Calculated properties

GaSc2BN4 in Pm | PBEsol | density: 4.563 g/cm³ | mean distance to the nearest neighbour: 1.789 Å | lattice constant a: 4.584 Å | lattice constant b: 3.037 Å | lattice constant c: 5.923 Å | β of the conventional cell: 91.83 °
InBAsN in R3m | PBE+D3(BJ) | volume: 15 Å³ per atom
ordered Ta0.5Nb0.5Co2 in F-43m, (001)-layered antiferromagnetic order | PBEsol | magnetic moment: 0.0 μB per atom
Pb3HfTi2O9 in Cmmm | PBEsol | volume: 13 Å³ per atom
cubic perovskite KMgF3 in Pm-3m | PBE | longitudinal speed of sound in a polycrystal: 6.428 km/s | transverse speed of sound in a polycrystal: 3.788 km/s | elastic Debye temperature: 527.6 K; vs experiment: longitudinal speed of sound = 6.683 km/s (perovskite, single crystal, 298 K, Hill average of single-crystal constants, ultrasonic pulse), transverse speed of sound = 3.934 km/s (cubic perovskite, 293 K, Hill average of single-crystal elastic constants, ultrasonic pulse), Debye temperature = 557 K (perovskite, single crystal, 298 K, from elastic constants, from Hill average velocities, ultrasonic pulse)
Mn3SnN in R-3m, +1.5% biaxial strain in the (0001) plane | PET-OMat-S (machine-learned potential) | volume: 12 Å³ per atom
Hf3Co3Ge2Si in P-62m | PET-OMat-S (machine-learned potential) | formation energy: -0.7 eV per atom
AgSn2SbBr8 in P4mm | LDA (remark: doubtful) | density of states within about 0.4 eV of the Fermi level: 0.186 states/eV per atom
Mg3Zn2O5 in C2/m | GLLB-SC (remark: doubtful) | hole mass (harmonic mean over directions): 1.103 m_e
PtTe2 in P-3m1 | PBE | volume: 27 Å³ per atom; vs experiment: volume = 24.43 Å³/atom (diffraction)
KCrF3 in C2/m, -2.4% (001) biaxial strain, out-of-plane dimension fixed | PBE | magnetic moment: 0.8 μB per atom
KGeAsF2 in P-6m2, at 1.5 GPa | PBE | density of states within about 0.2 eV of the Fermi level: 0.448 states/eV per atom
Hf4TiCN4 in R3m, +1.5% uniaxial strain parallel to [11-20] | PW91 | density of states within about 0.2 eV of the Fermi level: 0.297 states/eV per atom
BaNiWSnO6 in F-43m | PBEsol | largest spin moment on one atom: 1.585 μB
NbFeSb half-Heusler | PET-OMat-S (machine-learned potential) | longitudinal speed of sound in a polycrystal: 5.565 km/s | transverse speed of sound in a polycrystal: 3.229 km/s | elastic Debye temperature: 409.7 K; vs experiment: Debye temperature = 375 K (polycrystal, calorimetric, C/T vs T² fit below 11 K)
Re2MoO9 in Cmmm | PBEsol (remark: doubtful) | formation energy: -1.8 eV per atom